Task: estimate the PET-MAD-S 1.6 (machine-learned potential) result for Mg5Pb intermetallic (space group P-62m).
Answer: formation energy -0.04 eV per atom

Task: estimate the PBE result for lead germanide (PbGe) (space group F-43m).
Answer: formation energy 0.23 eV per atom

Q: What does LDA give for CsRbScTlCl6 (space group F-43m)?
A: The formation energy is -2.09 eV per atom.

Q: What does PBEsol give for In2PSb (space group R3m) (remark: doubtful: it includes the strain energy of another functional's geometry)?
A: The formation energy is -0.09 eV per atom.

Task: estimate the r2SCAN result for sodium lithium copper oxide (Na3LiCu4O4) (space group Imm2).
Answer: formation energy -1.12 eV per atom

Task: estimate the r2SCAN+rVV10 result for wolframite indium tantalate.
Answer: formation energy -2.68 eV per atom

Q: What does PET-MAD-S 1.6 (machine-learned potential) give for copper(II) selenide (space group Pmmn) (remark: doubtful: it includes the strain energy of another functional's geometry)?
A: The formation energy is -0.06 eV per atom.
Measurements on CuSe (α, P63/mmc) find a formation enthalpy of -39.5 kJ/mol (298.15 K, direct synthesis calorimetry).

Q: What does LDA give for Rb2ScInF6 (space group Fm-3m) (remark: doubtful: it includes the strain energy of another functional's geometry)?
A: The formation energy is -3.20 eV per atom.

Q: What does r2SCAN give for Ti3Al (space group P63/mmc) (remark: doubtful: it includes the strain energy of another functional's geometry)?
A: The formation energy is -0.30 eV per atom.
Experimentally, it has a formation enthalpy of -96 kJ/mol, or -0.25 eV/atom.

Task: estimate the PBEsol result for barium strontium bismuth chloride (BaSrBiCl) (space group P4/mmm).
Answer: formation energy -1.52 eV per atom

Q: What does PBEsol give for η-AuSn4 (space group Ccce)?
A: The formation energy is -0.13 eV per atom.
Measurements on AuSn4 (phase not stated) find a formation enthalpy of -9.25 kcal/mol (298.15 K).

Q: What does PBEsol give for TiPdAlAs (space group Pmn21) (remark: doubtful: it includes the strain energy of another functional's geometry)?
A: The formation energy is -0.53 eV per atom.

Q: What does PBEsol+D3 give for Ga5Al2As3Sb4 (space group R3m)?
A: The formation energy is -0.18 eV per atom.

Q: What does PBEsol give for RuCoCu2 intermetallic (space group P3m1)?
A: The formation energy is 0.17 eV per atom.

Q: What does PBE give for Hf4Ti2SiGeO16 (space group Pmmm)?
A: The formation energy is -2.90 eV per atom.

Q: What does PET-MAD-S 1.6 (machine-learned potential) give for 15R-zinc sulfide (space group R3m)?
A: The formation energy is -1.02 eV per atom.
In experiments on ZnS (phase not stated), the formation enthalpy is -205.98 kJ/mol (298.15 K).

Task: estimate the MACE-MPA-0 (machine-learned potential) result for alpha-SnO (space group P4/nmm) (remark: doubtful: it includes the strain energy of another functional's geometry).
Answer: formation energy -1.40 eV per atom
In experiments on it, the formation enthalpy is -280.7 kJ/mol (298 K).

Q: What does rev-vdW-DF2 give for an isolated sheet of GeBiSbTe4 (space group R3m) (1 monolayer)?
A: The formation energy is -0.09 eV per atom.

Task: estimate the LDA result for an isolated sheet of Ga8Te3SeS4.
Answer: formation energy -0.46 eV per atom

Q: What does r2SCAN give for TaNbTe4Se4 (space group P2)?
A: The formation energy is -0.45 eV per atom.

Task: estimate the PET-OMat-S (machine-learned potential) result for Zr3TiGe4Si4 (space group C222).
Answer: formation energy -0.51 eV per atom

Task: estimate the PBE result for an isolated sheet of Hf2TeSeS2 (remark: doubtful: it includes the strain energy of another functional's geometry).
Answer: formation energy -1.32 eV per atom

Task: estimate the PBE+D3(BJ) result for Sc4COCl4 (space group P2/m).
Answer: formation energy -2.11 eV per atom

Task: estimate the MACE-MPA-0+D3(BJ) (machine-learned potential) result for CdMg3O4 (space group Amm2).
Answer: formation energy -2.36 eV per atom